* Cd2Zn3Se2Te3 [R3m]: PBEsol+U calculated E_gap 0.2 eV
* orthorhombic Ba2I2S [Ibam, orthorhombic], +3% [010] uniaxial strain, lateral dimensions fixed: HSE06@PBE calculated E_gap 3.7 eV
* SSb2Te2, 2D sheet: HSE06@PBE calculated E_gap 1.2 eV
* tetragonal Ag2Au2PdSb [P-4m2, tetragonal], +4.5% shear deformation between [110] and [001]: SCAN calculated E_gap 0.0 eV
* rhombohedral ordered In0.5Al0.5P0.5As0.5 [R3m, rhombohedral], +3% biaxial strain parallel to (0001): PBE calculated E_gap 0.7 eV
* monoclinic O9Pb3Ti2Zr [Cm, monoclinic]: PBE calculated E_gap 2.0 eV
* rhombohedral HNaNb2O6 [R3, rhombohedral]: HSE06@PBE calculated E_gap 4.7 eV
* tetragonal CdH2Li [P4/mmm, tetragonal]: WC calculated E_gap 0.0 eV
* Pb2SbTaO6 [Fm-3m]: PBE (remark: doubtful: the gap is so narrow that the bands may be crossed or inverted) calculated E_gap 0.1 eV
* monoclinic InO3Sc [C2/m, monoclinic]: HSE06 calculated E_gap 4.6 eV
* orthorhombic O4SnTi [Pnc2, orthorhombic]: PBEsol calculated E_gap 2.8 eV
* orthorhombic ordered Mo0.75W0.25Se2 [Imm2, orthorhombic]: HSE06 calculated E_gap 1.4 eV
* tetragonal ordered CaTi0.5Zr0.5O3 [P4/mmm, tetragonal]: mBJ calculated E_gap 3.4 eV
* tetragonal KLaO6Sn2 [P4/mmm, tetragonal], P = 5 GPa: PBE0@PBE calculated E_gap 4.3 eV
* trigonal ordered In0.75Ga0.25Te0.5Se0.5 [P3m1, trigonal], -1% biaxial strain parallel to (0001): LDA calculated E_gap 0.3 eV
* CdCl2-type Cl2Co [R-3m, rhombohedral], +1.6% [11-20] uniaxial strain, lateral dimensions fixed: HSE06 calculated E_gap 4.2 eV [lab value: unstrained Cl2Co (R-3m): optical gap = 3.35 eV (single crystal, charge-transfer absorption edge)]
* trigonal ordered In0.375Ga0.625Te0.375Se0.625 [P3m1, trigonal], +0.8% biaxial strain parallel to (11-20): LDA calculated E_gap 0.0 eV
* tetragonal AsLiO2 [P4mm, tetragonal]: HSE06@PBE calculated E_gap 2.1 eV
* c-In2O3, under biaxial strain of -3% in the (001) plane, other dimensions fixed: r2SCAN calculated E_gap 1.9 eV [lab value: unstrained In2O3 (cubic, Ia-3): band gap = 2.8 eV (direct)]
* rhombohedral B2O7PbSc2 [R32, rhombohedral]: PBEsol calculated E_gap 4.1 eV
* trigonal ordered Mg0.5Zn0.5Se [P3m1, trigonal]: HSE06@PBE calculated E_gap 2.5 eV
* AgCd2AlS4 [Pmn21], +1% biaxial strain in the (001) plane: GLLB-SC calculated E_gap 3.0 eV
* rhombohedral BBrN2Sr2 [R-3m, rhombohedral], -3% biaxial strain parallel to (0001): GW (G0W0 from PBEsol) calculated E_gap 4.2 eV
* trigonal Al4GaInN6 [P3m1, trigonal], +2% biaxial strain parallel to (10-10): LDA calculated E_gap 1.3 eV